Crystal	Symmetry	Case	Functional	Remark	Result	lab value
In5AlP6	P-4m2	at 1.5 GPa	HSE06@PBE	-	theoretical minimum direct energy gap 1.808 eV	-
WMoO6	P4/n	-	PBE	-	minimum optical phonon frequency ω_min at the Γ point (imaginary modes negative) -204.5 1/cm	-
hcp ruthenium	-	at 12 GPa	WC	-	density of states within about 0.2 eV of the Fermi energy 0.772 states/eV per atom	-
TiMo3Se4Te4	P3m1	-	PBE+D3(BJ)	-	density of states within about 0.4 eV of the Fermi energy 0.332 states/eV per atom	-
NaLiNbO2	P3m1	-	MACE-MPA-0 (machine-learned potential)	-	volume per atom 13.3 A^3/atom	-
Ga3Al5N8	Cm	(001)-plane biaxial strain: -1%	MACE-MPA-0 (machine-learned potential)	-	volume per atom 10.9 A^3/atom	-
MgSn2O5	Cmcm	-	PBEsol	-	theoretical band gap 1.90 eV	-
MoSSe	-	freestanding sheet, biaxial in-plane strain ε = +4.8%	Stillinger-Weber (force field)	without LO-TO splitting	maximum zone-center phonon frequency (no LO-TO splitting) 484 1/cm	-
fcc Fe	Fm-3m	-	PBE	not the ground state	density of states within about 0.2 eV of the Fermi energy 1.482 states/eV per atom; Fermi velocity averaged over the Fermi surface 3.764 10⁵ m/s; spin polarization near the Fermi level 13.02 %; shear modulus (VRH average) 141.4 GPa; Young's modulus (Voigt–Reuss–Hill average) 347.0 GPa; elastic constant C11 338.2 GPa	Young's modulus = 120 GPa (austenite (fcc), 1185 K, dynamic technique), C11 = 154 GPa (fcc, 1428 K); Fe (α bcc, Im-3m): shear modulus = 82 GPa
WMoSe4	P-6m2	(0001)-plane biaxial strain: -1%	rev-vdW-DF2	-	theoretical minimum direct energy gap 1.389 eV	unstrained WMoSe4 (alloy, P63/mmc): smallest direct gap = 1.56 eV (optical absorption at room temperature)
cadmium chloride (CdCl2)	R-3m	same cell size and shape as CdBr2	rev-vdW-DF2	-	K_0 6 GPa	-
BAlNAs	Pmc2_1	same cell size and shape as BAlNP	PBEsol	-	average distance from each atom to its closest neighbor 1.768 Å; mean bond length between the As site and its 2 nearest neighbours 2.082 Å	-
InGaScAlO6	R3	ε_[0001] = +1%, uniaxial	PBEsol	-	strain averaged over the two transverse directions -0.240 %	-
Ba2SnTiO6	Fm-3m	+2% biaxial strain parallel to (001), zero out-of-plane strain	rigid-ion Morse (force field)	-	strain energy 11.13 meV/atom; mean in-plane stress σ_∥ (positive = tensile) 6.289 GPa	-
ZrNbO4	P-4m2	(001)-plane biaxial strain: +1.5%	r2SCAN	-	theoretical band gap 0.00 eV	-
cubic calcium hafnate	-	-	PBE	-	theoretical band gap 3.79 eV	-
In3Ga2P3As2	R3m	-	PBE	-	volume per atom 25.7 A^3/atom	-
Ba2SrTi3O9	Cmmm	-	PBE	doubtful	harmonic mean of the directional hole effective masses 1.178 m_0	-
AuAg2Cu2In7	P2	(001)-plane biaxial strain: -1%	PBEsol	-	volume per atom 19.7 A^3/atom	-
MnFeCo4Ni2	P3m1	(0001)-plane biaxial strain: +1%	MEAM (force field)	-	strain energy 2.358 meV/atom; mean in-plane stress σ_∥ (positive = tensile) 3.272 GPa	-
W3MoSe8	P-6m2	same cell size and shape as W3MoS8	r2SCAN+rVV10	-	elastic constant C13 46.18 GPa; elastic constant C33 152.1 GPa; elastic constant C44 43.71 GPa; VRH Poisson's ratio 0.236	-
C15 Pt2La	-	-	r2SCAN	-	volume per atom 19.9 A^3/atom	volume = 19.63 Å³/atom (diffraction)
NbW2Mo3	C2/m	+1.6% biaxial strain in the (010) plane, other dimensions held	rev-vdW-DF2	-	density of states within about 0.2 eV of the Fermi energy 0.477 states/eV per atom	-
Y4PSe3	Pm-3m	same cell size and shape as Y4PTe3	r2SCAN+rVV10	doubtful	density of states within about 0.2 eV of the Fermi energy 0.544 states/eV per atom	-